Simulation summary

VPt2Si3 (Pmc21), +3% biaxial strain in the (001) plane, other dimensions held by r2SCAN meta-GGA => density of states N(E) averaged over approximately E_F ± 0.4 eV 0.343 states/eV per atom, strain-induced change in total energy 32.35 meV atom⁻¹, average in-plane stress (σ_xx + σ_yy)/2 (tensile > 0) 11.22 GPa
C1 N5 Ta2 Zr4 (P3m1, No. 156) by GGA-PBE => density of states N(E) averaged over approximately E_F ± 0.4 eV 0.448 states/eV per atom
Co8Si3Ge (Pm), +1.5% biaxial strain in the (001) plane, other dimensions held by GGA-PBE => density of states N(E) averaged over approximately E_F ± 0.4 eV 0.985 states/eV per atom, spin polarization near the Fermi level -20.33 %, max. atomic spin moment m_s 0.693 μ_B, strain-induced change in total energy 6.764 meV atom⁻¹, average in-plane stress (σ_xx + σ_yy)/2 (tensile > 0) 6.206 GPa
Sr3Fe2O5Cl2 (I4/mmm), on the lattice of Sr3Fe2O5Br2 by GGA-PBE => density of states N(E) averaged over approximately E_F ± 0.4 eV 0.277 states/eV per atom, spin polarization near the Fermi level -30.74 %, max. atomic spin moment m_s 3.660 μ_B [experimental value: unstrained Sr3Fe2O5Cl2 (I4/mmm): ordered moment 4.4 μB (for Fe, neutron powder diffraction at low temperature)]
C6 Ta5 Ti1 (C2/m, No. 12) by r2SCAN meta-GGA => density of states N(E) averaged over approximately E_F ± 0.4 eV 0.302 states/eV per atom
1T-FeI2 by rev-vdW-DF2 => density of states N(E) averaged over approximately E_F ± 0.4 eV 1.058 states/eV per atom, max. atomic spin moment m_s 3.339 μ_B [experimental value: ordered moment 3.7 μB (for Fe)]
Ta2W3S5Se5 (Cm) by r²SCAN+SOC => density of states N(E) averaged over approximately E_F ± 0.4 eV 0.253 states/eV per atom
Fe1 Ge2 (Fmmm, No. 69) by LDA (VWN) => density of states N(E) averaged over approximately E_F ± 0.4 eV 0.539 states/eV per atom, max. atomic spin moment m_s 1.321 μ_B [experimental value: Fe1 Ge2 (tetragonal Al2Cu type, I4/mcm): ordered moment 1.2 μB (for Fe)]
I1 Sb2 Se8 (I422, No. 97) by TPSS => density of states N(E) averaged over approximately E_F ± 0.4 eV 0.391 states/eV per atom
ferberite (FeWO4), no spin by r2SCAN meta-GGA (remark: doubtful: the average over energy may be far from the value at the Fermi level itself, and can even change the other way) => density of states N(E) averaged over approximately E_F ± 0.4 eV 0.379 states/eV per atom
Al4Ta3C6 (R-3m) by GGA-PBE => density of states N(E) averaged over approximately E_F ± 0.4 eV 0.206 states/eV per atom
C6 Nb1 Ta5 (P-6, No. 174), on the lattice of Ta5NbN6 by BLYP => density of states N(E) averaged over approximately E_F ± 0.4 eV 0.501 states/eV per atom
C1 N2 Zr3 (C2/m, No. 12) by GGA-PBEsol => density of states N(E) averaged over approximately E_F ± 0.4 eV 0.271 states/eV per atom, total energy with respect to the C2/m configuration with 50% unlike-atom pairs -2.844 meV atom⁻¹
Hf1 N3 Zr2 (P-3m1, No. 164), -2.4% uniaxial strain along [11-20] by r2SCAN meta-GGA => density of states N(E) averaged over approximately E_F ± 0.4 eV 0.308 states/eV per atom, strain-induced change in total energy 7.472 meV atom⁻¹, uniaxial tensile stress (negative in compression) -8.741 GPa
O4 Ti1 V1 (Pc, No. 7) by GGA-PBEsol => density of states N(E) averaged over approximately E_F ± 0.4 eV 0.382 states/eV per atom, max. atomic spin moment m_s 0.921 μ_B
Al12 W1 (Im-3, No. 204) by GGA-PBE => density of states N(E) averaged over approximately E_F ± 0.4 eV 0.324 states/eV per atom
Re2Se3Te (P3m1) by DFT-LDA => density of states N(E) averaged over approximately E_F ± 0.4 eV 0.780 states/eV per atom, max. atomic spin moment m_s 0.001 μ_B
ordered In0.5Sc0.5As2N3 (P3m1, No. 156), on the lattice of InScAl4N6 by GGA-PBEsol => density of states N(E) averaged over approximately E_F ± 0.4 eV 0.286 states/eV per atom
Al3 C5 Zr3 (P6_3/mmc, No. 194), +1% uniaxial strain along [0001] by r2SCAN meta-GGA => density of states N(E) averaged over approximately E_F ± 0.4 eV 0.086 states/eV per atom, strain-induced change in total energy 1.319 meV atom⁻¹, uniaxial tensile stress (negative in compression) 3.429 GPa
ordered WSe1.25Te0.75 (P3m1, No. 156), on the lattice of Pt4Se5Te3 by r2SCAN meta-GGA => density of states N(E) averaged over approximately E_F ± 0.4 eV 0.947 states/eV per atom
Bi2 Hg1 (Fmmm, No. 69) by GGA-PBE => density of states N(E) averaged over approximately E_F ± 0.4 eV 0.391 states/eV per atom, largest normal-mode wavenumber at the simulation cell's Brillouin-zone center 101.8 cm-1
C2 Ge1 Pb3 (P3m1, No. 156) by PBEsol+SOC => density of states N(E) averaged over approximately E_F ± 0.4 eV 0.247 states/eV per atom
Cr3 O8 Sn1 (C2/m, No. 12) by GGA-PBEsol => density of states N(E) averaged over approximately E_F ± 0.4 eV 0.312 states/eV per atom, spin polarization near the Fermi level 98.75 %, max. atomic spin moment m_s 2.040 μ_B
Fe1 Ni1 (Fd-3m, No. 227) by DFT-LDA => density of states N(E) averaged over approximately E_F ± 0.4 eV 1.382 states/eV per atom, spin polarization near the Fermi level -26.29 %, max. atomic spin moment m_s 2.160 μ_B [experimental value: Fe0.5Ni0.5 (alloy, Fm-3m): ordered moment 2.54 μB (single crystal, for Fe, 300 K, disordered, neutron scattering)]